Calculations on Ca3LaFe4C4 in I4mm, tetragonal with DFT-PBEsol (remark: without LO-TO splitting) yield an ω_max(Γ) of 628 cm⁻¹.
Calculations on InB3N4 in P-43m, cubic (at 12 GPa) with DFT-PBEsol (remark: without LO-TO splitting) yield an ω_max(Γ) of 1037 cm⁻¹.
Calculations on Ruddlesden–Popper Sr3Ti2O7 in I4/mmm, tetragonal (+1.6% biaxial strain parallel to (001), zero out-of-plane strain) with DFT-PBEsol (remark: without LO-TO splitting) yield an ω_max(Γ) of 674 cm⁻¹.
With MACE-MPA-0 (machine-learned potential), we obtain for Ca2HfZrP4 in P2/m, monoclinic (cell parameters taken from Sr2HfZrP4) (remark: without LO-TO splitting) an ω_max(Γ) of 292 cm⁻¹.
Calculations on RaSrSTe in R3m, rhombohedral with DFT-PBEsol (remark: without LO-TO splitting) yield an ω_max(Γ) of 175 cm⁻¹.
Calculations on Mg2CdSc6Zn3 in Cmmm, orthorhombic with DFT-PBEsol (remark: without LO-TO splitting) yield an ω_max(Γ) of 263 cm⁻¹.
Calculations on monoclinic Lu2O3 in C2/m, monoclinic with DFT-PBEsol (remark: without LO-TO splitting) yield an ω_max(Γ) of 629 cm⁻¹. As measured, Lu2O3 (Ia-3) has a highest zone-centre phonon of 612 cm⁻¹ (Raman).
Calculations on SrGeS2 in R-3m, rhombohedral with PET-OMat-S (machine-learned potential) (remark: without LO-TO splitting) yield an ω_max(Γ) of 238 cm⁻¹.
With HSE06+D3(BJ), we obtain for W2Mo2S7Se in P3m1, trigonal (biaxially strained by +0.75% in the (0001) plane) (remark: without LO-TO splitting) an ω_max(Γ) of 498 cm⁻¹.
Calculations on AgHg2Cu3 in P-3m1, trigonal with DFT-PBEsol (remark: without LO-TO splitting) yield an ω_max(Γ) of 172 cm⁻¹.
With DFT-PBEsol, we obtain for B2NP in P-4m2, tetragonal (at 2 GPa) (remark: without LO-TO splitting) an ω_max(Γ) of 918 cm⁻¹.
With MACE-MPA-0 (machine-learned potential), we obtain for Nb7Pt in I4/mmm, tetragonal (cell parameters taken from V7Pt) (remark: without LO-TO splitting) an ω_max(Γ) of 367 cm⁻¹.
With hybrid DFT (HSE06), we obtain for Ti2GeN in P6_3/mmc, hexagonal (remark: without LO-TO splitting) an ω_max(Γ) of 601 cm⁻¹.
Calculations on BrCl in Cmcm, orthorhombic with rVV10 (remark: doubtful: it relaxed to a cell whose proportions differ from the given one's by over 8%; without LO-TO splitting) yield an ω_max(Γ) of 259 cm⁻¹.
Calculations on SrCa2Ag in P4mm, tetragonal with PET-OMat-S (machine-learned potential) (remark: without LO-TO splitting) yield an ω_max(Γ) of 143 cm⁻¹.
Calculations on FeAsTe in P2_1/c, monoclinic (uniaxial strain ε = -2% along [010]) with N12 (remark: without LO-TO splitting) yield an ω_max(Γ) of 354 cm⁻¹.
With AM05, we obtain for Mg2AgGaTe4 in I-42m, tetragonal (uniaxial strain ε = +4.5% along [001]) (remark: without LO-TO splitting) an ω_max(Γ) of 271 cm⁻¹.
With PET-OMat-S (machine-learned potential), we obtain for Ti2Ru3P2 in R3m, rhombohedral (remark: without LO-TO splitting) an ω_max(Γ) of 312 cm⁻¹.
With DFT (r2SCAN), we obtain for Ca2HfZrSbP3 in Pm, monoclinic (at 1 GPa) (remark: without LO-TO splitting) an ω_max(Γ) of 320 cm⁻¹.
With DFT-PBEsol, we obtain for CaCoPH in R-3m, rhombohedral (remark: without LO-TO splitting) an ω_max(Γ) of 1624 cm⁻¹.
With PET-OMat-S+D3(BJ) (machine-learned potential), we obtain for InSiTe2S in C2, monoclinic (at 0.5 GPa) (remark: without LO-TO splitting) an ω_max(Γ) of 531 cm⁻¹.
With r2SCAN+D3(BJ), we obtain for ordered Mg0.75Cd0.25O in Pmmm, orthorhombic (uniaxially strained by +1.5% along [100], zero transverse strain) (remark: without LO-TO splitting) an ω_max(Γ) of 585 cm⁻¹.
Calculations on ordered In1.5Al0.5Te3 in R3, rhombohedral with DFT (LDA) (remark: without LO-TO splitting) yield an ω_max(Γ) of 232 cm⁻¹.
With DFT (r2SCAN), we obtain for Mo2CuRuNi2Ga2 in C222, orthorhombic (remark: without LO-TO splitting) an ω_max(Γ) of 281 cm⁻¹.